With HSE06 hybrid DFT, we obtain for CuAlTe2 in P-4m2 a calculated energy gap of 1.66 eV. In experiments on CuAlTe2 (I-42d), the band gap is 2.18 eV (single crystal, 80 K, absorption edge from transmission and reflection).
Calculations on Li3CuO2 in Pn-3m with rev-vdW-DF2 yield a calculated energy gap of 0.30 eV.
Calculations on SrSc5Ru4 in P4/nmm with r2SCAN meta-GGA yield a calculated energy gap of 0.00 eV.
Calculations on Tl2O in R-3m with HSE06+D3 yield a calculated energy gap of 0.90 eV.
With HSE06 hybrid DFT, we obtain for LuAgTe2 in R-3m a calculated energy gap of 1.47 eV.
Calculations on TiCuH in P4/nmm with r2SCAN meta-GGA yield a calculated energy gap of 0.00 eV.
Calculations on KSb(BO3)2 in R-3 with r2SCAN meta-GGA yield a calculated energy gap of 4.30 eV.
Calculations on 3C-SiC with r2SCAN+rVV10 yield a calculated energy gap of 1.68 eV. In experiments on it, the band gap is 2.2 eV (β (cubic, diamond-type)).
With r2SCAN meta-GGA, we obtain for MgTaB4 in P6/mmm a calculated energy gap of 0.00 eV.
Calculations on CsBaGaTe3 in Cmcm with r2SCAN+rVV10 yield a calculated energy gap of 0.80 eV.
With r2SCAN+rVV10, we obtain for LaTaO2F4 in P21/m a calculated energy gap of 4.53 eV.
Calculations on ThRh2B2C in I4/mmm with r2SCAN meta-GGA yield a calculated energy gap of 0.00 eV.
With r2SCAN+U, we obtain for Ba16Mn16O41 in C2/m a calculated energy gap of 0.00 eV.
With HSE06 hybrid DFT, we obtain for α-PbSnF4 in P4/nmm a calculated energy gap of 4.41 eV. Experimentally, PbSnF4 (fluorite, Fm-3m) has a band gap of 3.5 eV (quenched to room temperature).
With HSE06 hybrid DFT, we obtain for Bi2MgO6 in P4_2/mnm a calculated energy gap of 1.04 eV. Experiment gives it a band gap of 1.66 eV (trirutile, powder, UV-Vis diffuse reflectance).
Calculations on CuAlGeSe4 in I-4 with r2SCAN+rVV10 yield a calculated energy gap of 1.36 eV. When CuAlGeSe4 (tetragonal) is measured, the band gap is 2.25 eV.
Calculations on TaRhTe2 in P3m1 with r2SCAN+rVV10 yield a calculated energy gap of 0.55 eV.
With HSE06 hybrid DFT, we obtain for NaCaVO4 in Cmcm a calculated energy gap of 5.32 eV.
Calculations on cubic Na3SbSe4 with HSE06 hybrid DFT yield a calculated energy gap of 1.93 eV.
With HSE06+D3, we obtain for CsCdBr3 in P63/mmc a calculated energy gap of 4.16 eV. In the lab, it shows an optical gap of 4.1 eV (experimental value quoted from earlier work).
Calculations on Ca2Sb2O7 in Fd-3m with DD-r2SCANH with spin-orbit coupling yield a calculated energy gap of 2.61 eV. Experimentally, Ca2Sb2O7 (weberite, Imma) has a band gap of 3.9 eV.
Calculations on Er4Cu(C2O4)2(HPO3)4(OH)·7H2O in P1 with HSE06 hybrid DFT (remark: 4f levels left out) yield a calculated energy gap of 3.62 eV.
Calculations on MgIrGa3 in Pm-3m with r2SCAN meta-GGA yield a calculated energy gap of 0.00 eV.
With r2SCAN meta-GGA, we obtain for NbMo3ReSn in Cmcm a calculated energy gap of 0.00 eV.